PbSrS2 in P4/mmm by DFT (LDA) -> formation energy from the elements -1.5 eV/atom
V2ZrTa2N5 in P3m1, with the lattice vectors of Ta2NbV2N5 by DFT-PBEsol -> N(E) within ~0.2 eV of EF 0.237 states/eV per atom
Ge5S2Se2Te in R3m by DFT-r2SCAN (remark: doubtful: it relaxed to a cell whose proportions differ from the given one's by over 8%) -> volume per atom 24 Å³ per atom
Nb4Ni4SiGe3 in I4mm, +1.5% uniaxial strain along [110] by DFT-PBEsol (remark: without LO-TO splitting) -> highest optical phonon frequency at Γ 398 cm^-1
CaV2O6 in C2/m by DFT-r2SCAN (remark: doubtful: two programs disagree under PBEsol) -> lattice parameter along the a axis 10.12 Å [observed: a = 10.049, b = 3.671, c = 7.033 Å (powder XRD, on the paper's own axes)]
V10NbTa in C2/m by mBEEF (remark: doubtful: it includes the strain energy of another functional's geometry) -> enthalpy of mixing ΔH_mix from the P-3m1 end members NbV5 and TaV5 -0.353 meV atom⁻¹
NiMnCo2B2 in Fmm2, applied [001]–[100] shear of +2.25% by MACE-MPA-0 (machine-learned potential) -> E_strain 1.454 meV atom⁻¹, shear stress 2.343 GPa
ZrHfCa2N4 in P2/m by DFT (LDA) -> formation energy from the elements -2.0 eV/atom
AlIn4P5 in R3m by DFT-PBEsol (remark: doubtful) -> mean electronic dielectric constant ε∞ 10.55, average κL at 300 K 30.00 W m⁻¹ K⁻¹, lattice thermal conductivity κ⊥ (normal to c) at 300 K 33.89 W m⁻¹ K⁻¹, lattice thermal conductivity κL along c at 300 K 22.22 W m⁻¹ K⁻¹, isotopically pure lattice thermal conductivity κ_pure at 300 K, averaged over x, y and z 30.13 W m⁻¹ K⁻¹, mean long-wavelength refractive index 3.247
InCu in P63/mmc by DFT (LDA) (remark: without LO-TO splitting) -> highest optical phonon frequency at Γ 262 cm^-1
Ba5Sb2OTe in P4/mmm by DFT-HSE06 -> volume per atom 39 Å³ per atom
Zn2CdMgTe3S in Cm by DFT-r2SCAN (remark: doubtful) -> static dielectric constant κ 10
HfTaNbCu in F-43m by DFT-PBEsol -> N(E) within ~0.2 eV of EF 0.809 states/eV per atom, Fermi-surface average of vF 3.684 10⁵ m/s, Voigt–Reuss–Hill shear modulus 61.53 GPa, Hill-averaged Young's modulus 164.3 GPa, stiffness matrix element C11 218.2 GPa, stiffness matrix element C12 140.3 GPa
SnCuPdHf in F-43m by HSE12s -> calculated bandgap 0.0 eV
Al3AgTi2 in P2/m by rev-vdW-DF2 -> N(E) within ~0.4 eV of EF 0.530 states/eV per atom
AlNi2Sc in P63/mmc by PBEsol+DMFT -> largest paramagnetic-state d-shell local moment at long times 0.038 Bohr magnetons, maximum short-time (τ = 0) d-shell moment 0.977 Bohr magnetons, quasiparticle mass enhancement factor m*/mb 1.116
Ti4AsInN2 in P-6m2 by PET-OMat-S (machine-learned potential) (remark: without LO-TO splitting) -> highest optical phonon frequency at Γ 545 cm^-1
Na3TeF in Pm-3m, (001) biaxial strain, ε = -2.4% by DFT-HSE06 -> calculated direct gap Eg,dir 3.498 eV, E_strain 5.465 meV atom⁻¹, mean in-plane stress σ∥ (positive = tensile) -1.864 GPa
Al2Mg2Te4Se in P-3m1, uniaxial [1-100] strain of +0.5% by rVV10 -> E_strain 0.126 meV atom⁻¹, σ (uniaxial, tension positive) 0.274 GPa
Zn2AgBa in Fm-3m, with the lattice vectors of BaMgZn2 by WC -> N(E) within ~0.2 eV of EF 0.845 states/eV per atom, Fermi-surface average of vF 4.328 10⁵ m/s
Mg4PbS3Se2 in C2/m by DFT-r2SCAN -> hole effective mass (harmonic mean over directions) 0.462 m_0
Pb3AuBa in I4mm by PET-OMat-S (machine-learned potential) (remark: doubtful: it relaxed to a cell whose proportions differ from the given one's by over 8%) -> wavenumber of the lowest-lying optical phonon at the Brillouin zone centre (negative if imaginary) 16.69 cm^-1
TiCu4Te3S in Cm by DFT-HSE06 -> formation energy from the elements -0.5 eV/atom
Be2AuGaSe4 in I-42m by DFT-PBEsol (remark: doubtful) -> static dielectric constant κ 12
Cu4Ge2SeSTe4 in Cm by r2SCAN+D3(BJ)-ATM -> volume per atom 24 Å³ per atom
cristobalite-type boron arsenate, (110) biaxial strain, ε = +2.4% by RS-DDH -> calculated direct gap Eg,dir 8.576 eV
Ni3W in P63/mmc by DFT-r2SCAN -> N(E) within ~0.2 eV of EF 0.896 states/eV per atom
Co4Cr3Ge2 in P-3m1 by DFT-PBEsol -> formation energy from the elements -0.1 eV/atom
Mn2Sr3O8 in R-3m by r2SCAN+rVV10 -> formation energy from the elements -2.6 eV/atom
InMg2NaS4 in I-42m by DFT-PBEsol -> volume per atom 24 Å³ per atom
GeMo3C3Sn in Amm2 by DFT-HSE06 -> volume per atom 16 Å³ per atom
Cu2TeF6 in P-31m by SevenNet-l3i5+D3(BJ) (machine-learned potential) -> formation energy from the elements -1.6 eV/atom